Simulation summary

Within PBEsol, a sheet of MoS2 (on the lattice of MoSe2) (remark: without LO-TO splitting) is found to have a highest phonon wavenumber at q = 0 (without LO–TO splitting) of 452 cm^-1.
magnesium cobalt oxide (MgCo3O4) (P3m1) was studied in rigid-ion Morse (force field) (remark: without LO-TO splitting), where its highest phonon wavenumber at q = 0 (without LO–TO splitting) equals 642 cm^-1.
strontium iron titanium oxide (SrFe2TiO6) (R3) was studied in rigid-ion Morse (force field) (remark: without LO-TO splitting), where its highest phonon wavenumber at q = 0 (without LO–TO splitting) equals 810 cm^-1.
NaTlSb2S4 (C2/m) was studied in PET-OMAD-S (machine-learned potential) (remark: without LO-TO splitting), where its highest phonon wavenumber at q = 0 (without LO–TO splitting) equals 255 cm^-1.
Within PET-OMat-S (machine-learned potential), Co4Ge7Si (C2) (remark: without LO-TO splitting) is found to have a highest phonon wavenumber at q = 0 (without LO–TO splitting) of 290 cm^-1.
SnGeO4 (Cmmm) (-0.8% uniaxial strain along [100]) was studied in PBE (remark: without LO-TO splitting), where its highest phonon wavenumber at q = 0 (without LO–TO splitting) equals 751 cm^-1.
AgBiPI (R3m) was studied in PET-OMat-S (machine-learned potential) (remark: without LO-TO splitting), where its highest phonon wavenumber at q = 0 (without LO–TO splitting) equals 255 cm^-1.
fluorite-type NiSi2 (+2% biaxial strain in the (111) plane, other dimensions held) was studied in PBE (remark: without LO-TO splitting), where its highest phonon wavenumber at q = 0 (without LO–TO splitting) equals 298 cm^-1.
Within SevenNet-0 (machine-learned potential), half-Heusler ScNiBi (-2.4% biaxial strain in the (001) plane) (remark: without LO-TO splitting) is found to have a highest phonon wavenumber at q = 0 (without LO–TO splitting) of 197 cm^-1.
PbGeBr4 (C2/m) was studied in PET-OMat-S (machine-learned potential) (remark: without LO-TO splitting), where its highest phonon wavenumber at q = 0 (without LO–TO splitting) equals 114 cm^-1.
Within MACE-MPA-0 (machine-learned potential), indium gallium antimonide (In3Ga2Sb5) (R3m) (remark: without LO-TO splitting) is found to have a highest phonon wavenumber at q = 0 (without LO–TO splitting) of 194 cm^-1.
Within r2SCAN, tantalum niobium arsenide (TaNbAs2) (Imm2) (-1% biaxial strain in the (001) plane) (remark: without LO-TO splitting) is found to have a highest phonon wavenumber at q = 0 (without LO–TO splitting) of 271 cm^-1.
Within SevenNet-0 (machine-learned potential), RuAl2 (I4/mmm) (-1% uniaxial strain along [100]) (remark: without LO-TO splitting) is found to have a highest phonon wavenumber at q = 0 (without LO–TO splitting) of 344 cm^-1.
Within PBEsol, PbSnSbCl (R3m) (+2% biaxial strain in the (0001) plane, other dimensions held) (remark: without LO-TO splitting) is found to have a highest phonon wavenumber at q = 0 (without LO–TO splitting) of 125 cm^-1.
Within PET-OMat-S (machine-learned potential), the W-Mo compound WMo (Cmmm) (+1.6% uniaxial strain along [001], other dimensions held) (remark: without LO-TO splitting) is found to have a highest phonon wavenumber at q = 0 (without LO–TO splitting) of 228 cm^-1.
rock-salt SnSb was studied in r2SCAN+rVV10 (remark: without LO-TO splitting), where its highest phonon wavenumber at q = 0 (without LO–TO splitting) equals 79 cm^-1.
Within SevenNet-l3i5 (machine-learned potential), SrAuBi (P63/mmc) (-0.5% biaxial strain in the (10-10) plane) (remark: without LO-TO splitting) is found to have a highest phonon wavenumber at q = 0 (without LO–TO splitting) of 91 cm^-1.
Within SevenNet-l3i5 (machine-learned potential), scandium indium gallium oxide (ScIn2GaO6) (R3) (remark: without LO-TO splitting) is found to have a highest phonon wavenumber at q = 0 (without LO–TO splitting) of 598 cm^-1.
Within GFN1-xTB (tight binding), Al4PAs3 (R3m) (remark: without LO-TO splitting) is found to have a highest phonon wavenumber at q = 0 (without LO–TO splitting) of 415 cm^-1.
4H-SiC (P63mc) (at 7.5 GPa) was studied in PET-MAD-S 1.6 (machine-learned potential) (remark: without LO-TO splitting), where its highest phonon wavenumber at q = 0 (without LO–TO splitting) equals 938 cm^-1. Experiment gives SiC (3C (zinc blende), F-43m) at ambient pressure a highest zone-centre phonon of 797.5 cm⁻¹ (292 K, FTIR reflectance).
Au4NiIn2Sn (Pmm2) was studied in PET-OMat-S (machine-learned potential) (remark: without LO-TO splitting), where its highest phonon wavenumber at q = 0 (without LO–TO splitting) equals 164 cm^-1.
Within PBEsol, aluminum gallium nitride (AlGa2N3) (Cmc21) (remark: without LO-TO splitting) is found to have a highest phonon wavenumber at q = 0 (without LO–TO splitting) of 704 cm^-1.
Al3P2As (P3m1) was studied in PBEsol+D3 (remark: without LO-TO splitting), where its highest phonon wavenumber at q = 0 (without LO–TO splitting) equals 442 cm^-1.
In4AsN3 (P-43m) (+1.5% uniaxial strain along [111]) was studied in PBE (remark: without LO-TO splitting), where its highest phonon wavenumber at q = 0 (without LO–TO splitting) equals 447 cm^-1.
CuPt-ordered In2AsSb was studied in PET-MAD-S 1.6 (machine-learned potential) (remark: without LO-TO splitting), where its highest phonon wavenumber at q = 0 (without LO–TO splitting) equals 204 cm^-1.
Within MACE-MPA-0 (machine-learned potential), Cu2SnGeO4 (P-3m1) (remark: without LO-TO splitting) is found to have a highest phonon wavenumber at q = 0 (without LO–TO splitting) of 610 cm^-1.
Within PBEsol, indium antimonide (InSb) (P4/mmm) (remark: without LO-TO splitting) is found to have a highest phonon wavenumber at q = 0 (without LO–TO splitting) of 83 cm^-1. As measured, InSb (zinc blende, F-43m) has a highest zone-centre phonon of 180 cm⁻¹ (Raman spectroscopy).
Within PBEsol, B2NP (P3m1) (remark: without LO-TO splitting) is found to have a highest phonon wavenumber at q = 0 (without LO–TO splitting) of 968 cm^-1.
the Cu-Al compound CuAl5 (P-3m1) (-4.5% uniaxial strain along [0001]) was studied in MACE-MPA-0 (machine-learned potential) (remark: without LO-TO splitting), where its highest phonon wavenumber at q = 0 (without LO–TO splitting) equals 300 cm^-1.
Within PBEsol, magnesium aluminum oxide (Mg3Al2O6) (R3m) (remark: without LO-TO splitting) is found to have a highest phonon wavenumber at q = 0 (without LO–TO splitting) of 740 cm^-1.
Within PET-MAD-S 1.6 (machine-learned potential), HgHfNSb (P3m1) (remark: without LO-TO splitting) is found to have a highest phonon wavenumber at q = 0 (without LO–TO splitting) of 694 cm^-1.
K3HI2 (P4/mmm) was studied in PET-OMat-S+D3(BJ) (machine-learned potential) (remark: without LO-TO splitting), where its highest phonon wavenumber at q = 0 (without LO–TO splitting) equals 632 cm^-1.